Computed values

SrPtMg2Si (I4mm, #107) by GGA-PBEsol → volume 21.8 Å³/atom
K3O4F (I4/mmm, #139) by SevenNet-l3i5 (machine-learned potential) → elastic constant C44 7.49 GPa, νH 0.267, longitudinal acoustic velocity (polycrystalline average) 3.928 km s⁻¹, aggregate shear-wave velocity VS 2.213 km s⁻¹, θD^el 276.1 K
Pd3Cu (Pmm2, #25) by HSE06 → computed bandgap energy 0.00 eV
PtNO2F6 (Cmmm, #65), P = 3 GPa by PBEsol+SOC → largest atomic spin magnetic moment 0.223 μB, maximum absolute site-resolved orbital moment m_orb 0.301 μB
K2H2S (C2/c, #15) by WC → volume 19.7 Å³/atom
Hf2S4Br3Cl (P1) by SevenNet-0+D3(BJ) (machine-learned potential) → formation energy from the elements -1.42 eV per atom
Rb2KCl3 (P-3m1, #164) by GGA-PBEsol → θD^el 189.3 K
NaLiAu2F8 (C2/m, #12), under biaxial strain of +1.2% in the (001) plane by GW (G0W0@r2SCAN) → computed minimum vertical band gap 6.693 eV
CsPbCO3F (P-6m2), +0.5% biaxial strain in the (0001) plane by r²SCAN → volume 18.2 Å³/atom; vs experimental value: unstrained CsPbCO3F (P-6m2): volume 18.35 Å³/atom (293 K, diffraction)
Ga5Al3Sb8 (P3m1) by DSH → computed minimum vertical band gap 1.018 eV
Rb3PTe4 (I-43m, #217) by GGA-PBEsol → minimum optical phonon frequency ω_min at the Γ point (imaginary modes negative) 26.87 cm-1
SrMg2H6 (P4/mmm), at 8 GPa by MACE-MPA-0 (machine-learned potential) → volume 11.1 Å³/atom
SrOBr (C2/m) by r2SCAN+D3(BJ) → formation energy from the elements -2.34 eV per atom
NbMo5PtAg (Pmm2, #25) by HSE06 (remark: doubtful: it includes the strain energy of another functional's geometry) → formation energy from the elements 0.16 eV per atom
Nb (Fddd, #70), under biaxial strain of +0.75% in the (010) plane by r²SCAN → minimum optical phonon frequency ω_min at the Γ point (imaginary modes negative) 37.62 cm-1
PdCu4As (F-43m, #216) by PET-OMAD-S (machine-learned potential) → minimum optical phonon frequency ω_min at the Γ point (imaginary modes negative) -63.72 cm-1
NbRhNi (P63/mmc) by LDA → electronic density of states near the Fermi level (within about 0.2 eV) 0.566 states/eV per atom
Au2InSn2Sb (P-4m2, #115) by HISS → volume 25.0 Å³/atom
Sr2TlInBr5Cl (P1, #1) by r²SCAN → effective mass of electrons 1.06 m₀
Heusler MnCo2Si (Fm-3m, #225), under biaxial strain of +0.5% in the (001) plane by HSE06 → computed bandgap energy 0.00 eV; vs experimental value: unstrained MnCo2Si (full-Heusler, Fm-3m): band gap 0 eV (metallic, no gap)
Cu2MnSnSSe3 (Cm, #8) by PBEsol+DMFT → largest paramagnetic-state d-shell local moment at long times 4.455 μB, highest instantaneous on-site magnetic moment of the d electrons 4.501 μB
CrMoPd8 (P4/m, #83) by GGA-PBEsol (remark: not the ground state; without LO-TO splitting) → highest optical phonon frequency at Γ 223 cm-1
Mg4SbPN6 (Cm, #8) by RS-DDH → computed minimum vertical band gap 4.478 eV
AuGaS2 (I-42d, #122) by r²SCAN → mh* (harmonic average over directions) 0.204 m₀
VRu (Cmmm, #65) by HSE06 → formation energy from the elements -0.35 eV per atom
Zr3TaN (Pm-3m) by HSE06 (remark: doubtful: it includes the strain energy of another functional's geometry) → formation energy from the elements -0.74 eV per atom
Mg4SnSiO8 (P3m1, #156) by PET-OMAD-S+D3(BJ) (machine-learned potential) → elastic constant C44 48.85 GPa, νH 0.303, longitudinal acoustic velocity (polycrystalline average) 6.795 km s⁻¹, aggregate shear-wave velocity VS 3.614 km s⁻¹, θD^el 540.3 K
Ba2ZnAsSb (P2_1/m, #11) by MACE-MPA-0 (machine-learned potential) → volume 35.9 Å³/atom
Ga3P2Sb (I-4m2, #119), P = 3 GPa by r²SCAN → minimum optical phonon frequency ω_min at the Γ point (imaginary modes negative) 70.91 cm-1, average lattice thermal conductivity at 300 K 29.65 W m⁻¹ K⁻¹, basal-plane (⊥ c) lattice thermal conductivity at T = 300 K 33.56 W m⁻¹ K⁻¹, average lattice thermal conductivity of the isotopically pure crystal at 300 K 30.95 W m⁻¹ K⁻¹
Pt5Se6Te4 (P3m1) by LDA → electronic density of states near the Fermi level (within about 0.4 eV) 0.347 states/eV per atom
Ag2Au (I4/mmm), +1% biaxial strain in the (001) plane by LDA → computed bandgap energy 0.00 eV
Al3BN4 (P-43m), at 3 GPa by LDA → computed minimum vertical band gap 3.283 eV